Within DFT-r2SCAN, layered CoLiO2 (R-3m) is found to have a bulk modulus of 165 GPa. In experiments on CoLiO2 (R-3m), the bulk modulus is 141 GPa (layered rhombohedral (O3), powder, 300 K, high-pressure synchrotron XRD). Within r2SCAN+rVV10, β-LiAsSe2 is found to have a density of 4.54 g/cm³, an energy above competing phases of -22 meV/atom and a cohesive energy of 3.16 eV/atom. calcite-type ScBO3 was studied in an optimally tuned hybrid, where its calculated band gap equals 7.7 eV. Ba6N3Br2F (P-3m1) was studied in DFT-HSE06, where its calculated band gap equals 1.9 eV. Within PBEsol+DMFT at 600 K with a fixed double counting, C40 CrSi2 is found to have a magnetic ions' share of the states at the poorer edge of the gap by DMFT, taken as 0 if there is no gap or a wide band sets it of 0.00 %. Within r2SCAN+U, ferrous pseudobrookite (Ti2FeO5) is found to have a density of 4.14 g/cm³ and an energy above competing phases of 2 meV/atom. NbTe4 (100) (P4/mcc) was studied in r2SCAN+rVV10, where its work function equals 4.9 eV. Within DFT-HSE06, Sc2Se3O9 (P6_3/m) is found to have a calculated band gap of 5.7 eV.